Computed values

CaMnRhP2 (space group I-4m2) (uniaxially strained by +0.5% along [100]) was studied in DFT (PBEsol), where its lowest optical phonon at the zone centre (negative if imaginary) equals 180.9 cm⁻¹. Within HISS, PbCd2SeTe2 (space group Cm) is found to have a theoretical band gap of 2.11 eV. Within DFT (PBEsol), YNaO2 (space group C2/m) (remark: doubtful: it relaxed to a cell whose proportions differ from the given one's by over 8%; without LO-TO splitting) is found to have a top optical phonon of 474 cm-1. Experimentally, SnAs (Fm-3m) has a Debye temperature of 204 K (single crystal, calorimetric, T^3 term of low-temperature specific heat). Within DFT (PBEsol), rock-salt SnAs is found to have an elastic constant C44 of 23.15 GPa, a Poisson's ratio (Hill average) of 0.290, a longitudinal speed of sound in a polycrystal of 4.203 km/s, a transverse speed of sound in a polycrystal of 2.285 km/s and an elastic Debye temperature of 265.6 K. Within hybrid DFT (HSE06), ordered AlP0.625Sb0.375 (space group Pm) (+0.75% biaxial strain parallel to (010)) is found to have a longest distance from Sb to its first shell of neighbours of 2.680 Å and a strain normal to the (010) plane of -0.452 %. Within DFT (r2SCAN), stannite Cu2ZnGeSe4 (+2% biaxial strain in (001), no Poisson relaxation) is found to have a lowest optical phonon at the zone centre (negative if imaginary) of 65.30 cm⁻¹. Within DFT (r2SCAN), AlBAsSb (space group Pmm2) (-1% biaxial strain in the (001) plane) (remark: without LO-TO splitting) is found to have a top optical phonon of 574 cm-1. As measured, K2AlF5 (P4/mmm) has a volume of 16.45 Å³/atom (diffraction). K2AlF5 (space group P4/mmm) was studied in PET-MAD-S 1.6+D3(BJ) (machine-learned potential), where its volume equals 15.7 Å³/atom. When unstrained ZrTe (P-6m2) is measured, the volume is 23.63 Å³/atom (diffraction). Within optB88-vdW, ZrTe (space group P4/nmm) (+2.4% biaxial strain parallel to (001)) is found to have a volume of 27.1 Å³/atom. Within DFT (r2SCAN), Mg3Cd2ZnTe6 (space group P3m1) is found to have a hole mass (harmonic mean over directions) of 0.396 m_e. Within PET-OMAD-S (machine-learned potential), Al5N2AsSb2 (space group R3m) is found to have a lowest optical phonon at the zone centre (negative if imaginary) of -44.43 cm⁻¹. As measured, TiTe2 (P-3m1) has a volume of 26.76 Å³/atom (diffraction). Within DFT (PBEsol), TiTe2 (space group Pbcn) is found to have a volume of 26.0 Å³/atom.